Task: estimate the r²SCAN+U result for SrCu2O3 [Cmmm].
Answer: theoretical smallest valence-to-conduction band separation at the same k-point 1.97 eV

Q: What does HSE06 give for Mn3SiO8 [C2/m]?
A: The theoretical smallest valence-to-conduction band separation at the same k-point is 2.43 eV, the density is 5.07 g/cm3 and the energy relative to the most stable decomposition products is 54 meV atom⁻¹.

Q: What does r²SCAN+rVV10 give for In2SiS5 [P-1]?
A: The theoretical smallest valence-to-conduction band separation at the same k-point is 2.09 eV.

Task: estimate the r²SCAN result for Li6Ir2O7 [C2/m].
Answer: theoretical smallest valence-to-conduction band separation at the same k-point 0.93 eV

Q: What does r²SCANh give for Na2MgS2 [Ibam]?
A: The theoretical smallest valence-to-conduction band separation at the same k-point is 4.02 eV, the density is 1.99 g/cm3 and the energy relative to the most stable decomposition products is 27 meV atom⁻¹.

Task: estimate the r²SCAN result for YHfGe2N5 [Cmcm].
Answer: theoretical smallest valence-to-conduction band separation at the same k-point 2.00 eV

Q: What does r²SCAN+U give for MnFe2In3O9 [Cmcm]?
A: The theoretical smallest valence-to-conduction band separation at the same k-point is 1.82 eV.

Task: estimate the r²SCAN result for InRhTiO5 [P2_1/c].
Answer: theoretical smallest valence-to-conduction band separation at the same k-point 1.78 eV

Q: What does r²SCAN+rVV10 give for GeSbSe4 [C2/m]?
A: The theoretical smallest valence-to-conduction band separation at the same k-point is 0.75 eV.

Task: estimate the r²SCAN+rVV10 result for RhTaMoO7 [C2].
Answer: theoretical smallest valence-to-conduction band separation at the same k-point 0.35 eV

Task: estimate the HSE06 result for CuFeO(AsO4) [Pnnm].
Answer: theoretical smallest valence-to-conduction band separation at the same k-point 3.72 eV and theoretical SOC-corrected band gap 3.67 eV

Task: estimate the r²SCAN result for zircon-type yttrium arsenate [I4_1/amd].
Answer: theoretical smallest valence-to-conduction band separation at the same k-point 4.87 eV

Q: What does r²SCAN+rVV10 give for LiZn2ScS4 [P3m1]?
A: The theoretical smallest valence-to-conduction band separation at the same k-point is 2.29 eV.

Task: estimate the r²SCAN+U result for NaFeAl4O8 [P2/m].
Answer: theoretical smallest valence-to-conduction band separation at the same k-point 2.42 eV

Q: What does HSE06 give for silver indium sulfide [P6_3mc]?
A: The theoretical smallest valence-to-conduction band separation at the same k-point is 1.78 eV.
Measurements on AgInS2 (I-42d) find a band gap of 1.87 eV (300 K).

Task: estimate the HSE06 result for Ag2SiO3 [P212121].
Answer: theoretical smallest valence-to-conduction band separation at the same k-point 2.03 eV and theoretical SOC-corrected band gap 2.01 eV